DFT results

Within MVS, Ir$_2$Co$_3$ (I4/mmm) is found to have a net moment of 1.20 μB per atom.
NiAuSn$_4$ (P4/mmm) was studied in DFT (r2SCAN), where its density of states within about 0.2 eV of the Fermi level equals 0.398 states/eV per atom.
Within DFT (r2SCAN), Ta$_7$Mo (P4/mmm) (+1% biaxial strain in the (001) plane) is found to have a strain normal to the (001) plane of -1.231 %.
TaWNb2Si4Sb4 (I4mm) was studied in DFT (r2SCAN), where its density of states within about 0.4 eV of the Fermi level equals 0.267 states/eV per atom, its shear modulus (Hill average) equals 102.0 GPa, its Young's modulus (Hill average) equals 248.5 GPa, its elastic constant C11 equals 307.0 GPa, its elastic constant C12 equals 45.29 GPa and its elastic constant C13 equals 86.55 GPa.
Experiment gives PbO (P4/nmm) a smallest direct gap of 2.84 eV (300 K, optical absorption). Within r²SCAN+rVV10, alpha-PbO (P4/nmm) is found to have a calculated smallest direct gap of 2.665 eV.
Within DFT (r2SCAN), Mg$_2$Sc$_3$MnS$_8$ (R$\bar{3}$m) (at 1 GPa) is found to have a net moment of 0.29 μB per atom.
Within DFT (PBEsol), AgCu2Al (Pm) (+2.4% uniaxial strain along [010]) is found to have a density of states within about 0.2 eV of the Fermi level of 0.278 states/eV per atom and a uniaxial stress, positive in tension of 1.137 GPa.
Within DFT (PBEsol), MgYCu$_2$ (P6$_3$/mmc) (at 5 GPa) is found to have a volume of 17.1 Å³ per atom.
Within HISS, Pt$_3$SSe$_3$Te$_2$ (Cm) (+2% biaxial strain in the (001) plane) is found to have a calculated band gap of 0.00 eV.
RbMgSb (P4/nmm) was studied in PET-OMAD-S (machine-learned potential), where its bulk modulus equals 21 GPa.
KInSe$_2$ (R$\bar{3}$m) (on the lattice of AgInSe2) was studied in DFT (r2SCAN), where its bulk modulus equals 94 GPa.
Within DFT (PBEsol), ordered Cs$_2$Sr$_{0.5}$Ca$_{0.5}$MgBi$_2$ (Ama2) is found to have a mean electron mass of 0.12 electron masses.